Simulation summary

| Compound | Space group | Case | Functional | Remark | Average volume per atom [Å³ per atom] | experiment |
|---|---|---|---|---|---|---|
| stannite Cu2HgSiTe4 | I-42m, tetragonal | - | MACE-MPA-0 (machine-learned potential) | - | 29.1 | - |
| Mg2SnGeO6 | Cm, monoclinic | biaxially strained by -1.5% in the (100) plane | rigid-ion Morse (force field) | - | 11.7 | - |
| Ge2Ga2Se5 | P-3m1, trigonal | - | rev-vdW-DF2 | - | 22.2 | - |
| YCo4Si | P-6m2, hexagonal | - | PBE | - | 13.7 | - |
| calcite-type MnCO3 | - | - | PBE+U | not the ground state | 10.7 | volume 10.29 Å³/atom (295 K, diffraction) |
| Mg3Zn5S4Se4 | Pm | +0.75% uniaxial strain along [010] | MACE-MPA-0 (machine-learned potential) | - | 23.2 | - |
| RuAl2 | I4/mmm, tetragonal | - | PBEsol | - | 13.7 | - |
| Ti | Fm-3m, cubic | - | PBEsol | - | 16.6 | Ti (P63/mmc): volume 17.66 Å³/atom (diffraction) |
| Si2GeO6 | C222, orthorhombic | - | CHGNet 0.3.0 (machine-learned potential) | - | 14.9 | - |
| Li3Bi | P63/mmc | - | PBEsol | - | 19.3 | - |
| Ba2NbSnO6 | P4/mmm, tetragonal | - | SevenNet-l3i5 (machine-learned potential) | - | 14.7 | - |
| PtPdSe4 | P21/c | -1% biaxial strain in the (001) plane | optB88-vdW | - | 22.9 | - |
| Ag4ClI3 | P3m1, trigonal | uniaxial [11-20] strain of +2% | PBE+D3(BJ) | - | 29.4 | - |
| TiRu3O8 | C2/m | -3% uniaxial strain along [001] | r2SCAN | - | 10.4 | - |
| Ba2SiMnS6 | P-3m1 | - | PBEsol | - | 21.4 | - |
| Ba2SnTiO6 | P4/mmm | -1% biaxial strain in the (110) plane | PBE | - | 13.7 | - |
| Mg3Cd3SeTe5 | P3m1, trigonal | biaxially strained by +1.2% in the (10-10) plane | r2SCAN | - | 33.7 | - |
| BaSr2Sn3O9 | P4/mmm, tetragonal | - | PBEsol | - | 13.6 | - |
| MgAg2SiS4 | I-4, tetragonal | biaxially strained by +3% in the (001) plane | SevenNet-0 (machine-learned potential) | - | 22.6 | - |
| MgZn3O4 | Pmm2, orthorhombic | uniaxial [100] strain of +1.6% | PBEsol | - | 11.9 | - |
| RuPdSi2 | Pmn21 | - | PET-OMat-S (machine-learned potential) | - | 14.2 | - |
| Sn2Si3Ge5 | I-4m2, tetragonal | biaxially strained by -1.2% in the (001) plane | rSCAN | - | 23.8 | - |
| Ga3AlO6 | Cm, monoclinic | uniaxial [010] strain of +1% | PBEsol | - | 10.3 | - |
| W7Nb | P-4m2, tetragonal | - | PBE | - | 16.5 | - |